Simulation summary

Crystal; Space group; System; measured; Functional; Theoretical E_gap [eV]
β-GaAlO3; C2/m; +3.6% biaxial strain in the (010) plane, other dimensions held; GaAlO3 (alloy, R-3c): band gap = 6.45 eV (film, XPS energy-loss onset); HSE06@PBE; 4.22
ordered Hf0.25Zr0.25Ti0.5Si2; Cm; +1% biaxial strain in the (001) plane; -; DFT (r2SCAN); 0.00
HfMoP2; Imm2; -3.6% uniaxial strain along [100]; -; optB88-vdW; 0.00
SrTiO3; P4mm; -; SrTiO3 (perovskite): band gap = 3.2 eV (approximate value); GW (G0W0 from PBE); 3.39
WSn3S7Se; P3m1; -; -; DFT (r2SCAN); 0.00
ordered CdSe0.5Te0.5; P3m1; -; -; B3PW91; 1.29
tetragonal SrHfO3; I4/mcm; -; SrHfO3 (cubic perovskite, Pm-3m): band gap = 6.1 eV; hybrid DFT (HSE06); 5.66
ordered Hf0.75Zr0.25O2; P-4m2; -; -; GW (G0W0 from PBE); 6.08
ilmenite-type MgSnO3; R-3; -; MgSnO3 (phase not stated): optical gap = 3.38 eV (film, direct allowed, spray-deposited from 1:1 Mg:Sn solution, annealed at 500 C, Tauc plot); DFT (PBEsol); 2.71
ordered Zn0.5Cd0.5SnO3; R3; +2.4% uniaxial strain along [0001]; -; HSE06@PBE; 2.65
LaSbIn2O6; P-3m1; at 1.5 GPa; -; HSE06@PBE; 1.67
W3Al; Pm-3n; -; -; DFT (PBEsol); 0.00
InAl3N4; Pm; +4.5% biaxial strain in the (001) plane; -; GW (G0W0 from PBE); 2.86
HfSnSSe3; P3m1; -; -; PBE+D3(BJ); 0.48
HgZn3S4; P3m1; +0.75% biaxial strain in the (0001) plane; -; DFT-LDA; 0.73
InSbTe3; Cm; -; -; revPBE; 0.26
half-Heusler ScPtSb; F-43m; -; -; hybrid DFT (HSE06); 1.00
SiGe; Pmma; +1% biaxial strain in the (001) plane, other dimensions held; Si0.5Ge0.5 (alloy, amorphous): optical gap = 1.43 eV (film, hydrogenated a-Si,Ge:H, about 50 at.% Ge, magnetron sputtered, Tauc plot); HSE06@PBE; 0.82
Fe2Co2Pd3Ni; P2/m; +1.6% biaxial strain in the (001) plane, other dimensions held; -; PW91; 0.00
SiO2; P6222; -; SiO2 (quartz, P3121): band gap = 9.0 eV (approximate); HSE06@PBE; 7.38
ordered Sn0.5Si0.5C; P3m1; +2.4% biaxial strain in the (0001) plane, other dimensions held; -; hybrid DFT (HSE06); 2.00
InGaO3; R-3; +2.4% biaxial strain in the (0001) plane; unstrained InGaO3 (β-Ga2O3 type, C2/m): band gap = 3.3 eV (approximate); GW (G0W0 from PBE); 2.60
BaCaTi2O6; Pmm2; -; -; HSE03; 3.14
Ga3Al3N4As2; Pmm2; +2% uniaxial strain along [010], other dimensions held; -; DFT-LDA; 0.00
ordered GaTe0.25Se0.25S0.5; P3m1; -3% biaxial strain in the (0001) plane, other dimensions held; -; PBE0; 1.41
LiPd2Si; Fm-3m; -; -; AM05; 0.00
ordered In0.25Ga0.25Al0.5N; Cm; -2.4% uniaxial strain along [010]; -; HSE06@PBE; 2.99
Ga3B2P5; R3m; -; -; HSE03; 1.25
K2SnSe3; P-1; -; -; HSE06@PBE; 2.49
ordered In0.5Al0.5Sb; P-4m2; -; -; HSE06@PBE; 1.07
ordered Cd0.5Zn0.5S; Pmn21; -; -; HSE06@PBE; 2.36
A15 Mo3Ga; -; at 4.5 GPa; Mo3Ga (A15, Pm-3n) at ambient pressure: band gap = 0 eV (a metal, no gap); WC; 0.00